Calculated properties

Experimentally, Cu2ZnGeSe4 (I-4) has a band gap of 1.38 eV (powder, diffuse reflectance). When Cu2ZnGeSe4 [I-4, tetragonal] (based on the r2SCAN crystal structure) is calculated with PBE0, the calculated band gap is 1.66 eV. We ran PET-MAD, harmonic, on a structure that the potential relaxed and DFT didn't on vacancy-ordered double perovskite Cs2SnI6 (remark: without LO-TO splitting) and found that its top optical phonon is 158 cm-1. When A-La2O3 is calculated with vdW-DF-cx, the isotropic shear modulus is 44.8 GPa, the isotropic Young's modulus is 120 GPa, the isotropic Poisson's ratio is 0.338, the elastic constant C11 is 214 GPa, the elastic constant C12 is 130 GPa and the elastic constant C13 is 87.0 GPa. In the lab, YPtSb (F-43m) shows a band gap of 0.16 eV (high-temperature resistivity). When YPtSb [F-43m] is calculated with r²SCAN0, the calculated least direct gap is 1.66 eV. In experiments on LiH (Fm-3m), the volume is 8.45 Å³/atom (diffraction). When LiH [Fm-3m] is calculated with r²SCAN+rVV10, the volume is 8.0 Å³/atom. Measurements on MoC (phase not stated) find a Poisson's ratio of 0.2038 (298 K, sample density 7.60 g/cm3, not fully dense). When gamma'-MoC is calculated with AM05, the isotropic shear modulus is 151 GPa, the isotropic Young's modulus is 397 GPa, the isotropic Poisson's ratio is 0.317, the elastic constant C11 is 547 GPa, the elastic constant C12 is 174 GPa and the elastic constant C13 is 337 GPa. We ran revPBE+D3 on monoclinic TlGaSe2 (remark: D3 may have made this false; it relaxed far from the starting structure) and found that its energy of formation is -0.58 eV/atom. Measurements on ScFe2 (P63/mmc) find a = 4.954, c = 8.104 Å (powder, energy-dispersive XRD at zero pressure). We ran rev-vdW-DF2 on C14 ScFe2 and found that its lattice constant a is 4.856 Å and its lattice constant c is 7.975 Å. In the lab, Ca(Al0.5Ta0.5)O3 (alloy, perovskite, P21/c) shows a static permittivity of 20 (ceramic, microwave frequency). We ran HSE06+D3 on double perovskite Ca2AlTaO6 and found that its static permittivity is 19.4. In the lab, Li2CO3 (C2/c) shows a volume of 9.74 Å³/atom (diffraction). We ran LAK on zabuyelite (Li2CO3) and found that its volume is 9.6 Å³/atom. Experimentally, TiN (Fm-3m) has a C44 of 163 GPa (cubic). We ran HSEsol on rock-salt TiN and found that its elastic constant C33 is 694 GPa, its elastic constant C44 is 192 GPa and its elastic constant C66 is 192 GPa. We ran r2SCAN on CsAg5Te3 [P42/mnm, tetragonal] and found that its calculated least direct gap is 0.24 eV. Experiment gives KYbSiS4 (P21) a volume of 24.10 Å³/atom (298 K, diffraction). We ran RPBE on KYbSiS4 [P21] and found that its volume is 27.5 Å³/atom. We ran revTPSS on TaFe2 [P63/mmc, hexagonal] and found that its net moment is 0.29 μB/atom. In the lab, LiNO3 (R-3c) shows a formation enthalpy of -115.35 kcal/mol (298 K). We ran r2SCAN on LiNO3 [R-3c, rhombohedral] and found that its energy of formation is -1.03 eV/atom. When Heusler Ru2HfSn [Fm-3m] is calculated with HSEsol, the energy of formation is -0.89 eV/atom.